* Fe2CoIr6 in P-31m: HSE (remark: doubtful) frequency of the lowest Γ-point optical mode (negative values denote imaginary frequencies) 82.32 1/cm
* SnCuLa3Se7 in P63, -3% [11-20] uniaxial strain: GGA-PBEsol frequency of the lowest Γ-point optical mode (negative values denote imaginary frequencies) 36.46 1/cm
* Al5GaSb5As in Cm: r²SCAN me* 0.23 m0
* AlGa2Y2N5 in R-3m: MGGAC hole conductivity effective mass (directional harmonic mean) 0.545 m0
* Hf2BiNaO6 in Imm2: r²SCAN formation energy per atom -2.9 eV/atom
* Sn2Al3RuSc3 in P-62m: HSE (remark: doubtful: it includes the strain energy of another functional's geometry) formation energy per atom -0.7 eV/atom
* chalcopyrite GaAgSe2, +0.8% [110] uniaxial strain: HSE V/N 25 Å^3/atom; vs experiment: unstrained GaAgSe2 (I-42d): volume = 24.26 Å³/atom (diffraction)
* LiSc2TaO6 in R3, +1.5% biaxial strain in the (0001) plane: QSGW computed band gap 7.6 eV
* BeO2 in Pa-3: ωB97X computed lowest direct bandgap 12.67 eV
* α-HgS: SCAN+rVV10 V/N 24 Å^3/atom; vs experiment: volume = 23.55 Å³/atom (diffraction)
* Mo2TaSi6 in C222: GGA-PBEsol (remark: without LO-TO splitting) highest Γ-point phonon frequency 427 1/cm
* 2H beta-CuCNS, +5.4% shear deformation between [0001] and [1-100]: GGA-PBEsol energy relative to the unstrained structure 1.421 meV per atom, shear component of the stress tensor 0.513 GPa
* NiAlLa2O6 in C2/m: r²SCAN magnetic moment 0.1 Bohr magnetons per atom
* GaBAs2 in R3m, at 5 GPa: r²SCAN (remark: without LO-TO splitting) highest Γ-point phonon frequency 674 1/cm
* Lu2La4O9 in P-3m1: DD-RSH-CAM computed band gap 6.6 eV
* Pt2FeMg in P4/mmm, biaxially strained by +1% in the (001) plane, cell otherwise fixed: rVV10 density of electronic states g(E) within roughly 0.2 eV on either side of the Fermi level 0.546 states/eV per atom, Fermi velocity averaged over the Fermi surface 4.746 10⁵ m/s, spin polarisation of the electronic states near the Fermi level -52.52 %, maximum local spin moment 3.107 μB, energy relative to the unstrained structure 3.072 meV per atom, mean in-plane stress (negative in compression) 3.159 GPa